Computed values

Within DFT-PBEsol, In3Ga2P4Sb (space group Cm, no. 8) is found to have a volume of 25 Å³/atom.
Experiment gives unstrained FeGe (cubic B20, P213) a saturation moment per atom of 0.5 μB. Within hybrid DFT (HSE06), kagome iron germanide (-1.2% uniaxial strain along [1-100]) is found to have a net moment of 1.3 μB/atom.
Ga2Al4P3As3 (space group P3m1, no. 156) was studied in GFN1-xTB (tight binding), where its shear modulus (Hill average) equals 33.31 GPa, its Young's modulus (Hill average) equals 85.65 GPa, its elastic constant C11 equals 116.7 GPa, its elastic constant C12 equals 50.04 GPa, its elastic constant C13 equals 32.66 GPa and its elastic constant C33 equals 135.4 GPa.
Within hybrid DFT (HSE06), V2AuCu (space group P4/mmm, no. 123) is found to have a computed band gap of 0.0 eV.
Within DFT (r2SCAN), SrNaN (space group I4mm, no. 107) is found to have a mean electron mass of 0.18 m_e.
LaAuAs (space group P63/mmc, no. 194) was studied in r²SCAN+D3(BJ), where its volume equals 23 Å³/atom.
Within HISS, EuZnSi (space group P63/mmc, no. 194) is found to have a computed band gap of 0.0 eV.
W2PtAg (space group Amm2, no. 38) was studied in DFT-PBEsol, where its lowest optical phonon at the zone centre (negative if imaginary) equals 73.66 cm⁻¹, its electron-phonon coupling constant λ equals 0.677 and its electrons' mean free path at 300 K equals 2.233 nm.
Ga2S2Se (space group Imm2, no. 44) was studied in PET-OMAD-S (machine-learned potential) (remark: without LO-TO splitting), where its top optical phonon equals 331 cm-1.
Within DFT-PBEsol, Cs2TeBr4I2 (space group C2/m, no. 12) (remark: doubtful: it relaxed to a cell whose proportions differ from the given one's by over 8%) is found to have a volume of 39 Å³/atom.
Within vdW-DF3-opt1, ZrIr2Ga (space group P4/mmm) is found to have an energy of formation of -0.7 eV/atom.
Within DFT (r2SCAN), Pd3In2S2 (space group R-3m, no. 166) is found to have a resistivity from phonons at 300 K (in the basal plane) of 53.41 μΩ cm, a resistivity from phonons at 300 K (along c) of 90.62 μΩ cm, an electron-phonon coupling constant λ of 0.660 and an electrons' mean free path at 300 K of 7.394 nm.